Calculated properties

BaMg₂As₂ (space group I4/mmm, no. 139) was studied in MS2, where its atomic volume equals 25.5 A^3/atom.

Within MEAM (force field), B2 NiMn (+1.5% uniaxial strain along [111]) (remark: without LO-TO splitting) is found to have a maximum zone-center phonon frequency (no LO-TO splitting) of 313 1/cm.

Within DFT (r2SCAN), TaWMoN3 (space group R3) is found to have a D(E) averaged from about 0.2 eV below to about 0.2 eV above EF of 0.478 states/eV per atom.

Within DFT (r2SCAN), ordered Cs₁.₅Rb₀.₅LiP (space group Pm, no. 6) (remark: doubtful) is found to have a hole conductivity effective mass (directional harmonic mean) of 1.760 m₀.

RbBe₃ZnPAs₂ (space group Pmm2, no. 25) was studied in DFT (r2SCAN), where its density ρ equals 4.021 g/cc, its mean NN distance equals 2.456 Å, its a-axis length equals 3.802 Å, its lattice parameter b equals 3.869 Å, its c lattice constant equals 10.07 Å and its average distance from the Be site to its 4 nearest neighbors equals 2.337 Å.

Within DD-PBE0, Rb₂AuH (space group R3̄m, no. 166) (on the lattice of Cs2AuH) is found to have a calculated energy gap of 4.02 eV.

ScPt₂Cu (space group I4/mmm, no. 139) was studied in PET-MAD-S 1.6 (machine-learned potential), where its atomic volume equals 15.2 A^3/atom.

monoclinic silver(I) carbonate (+1.5% biaxial strain in the (010) plane) was studied in mBJ, where its calculated energy gap equals 1.86 eV. When Ag2CO3 (P21/m) is measured, the optical gap is 2.36 eV (from a Tauc plot for an indirect gap, at an unstated temperature, by diffuse reflectance, on a powder).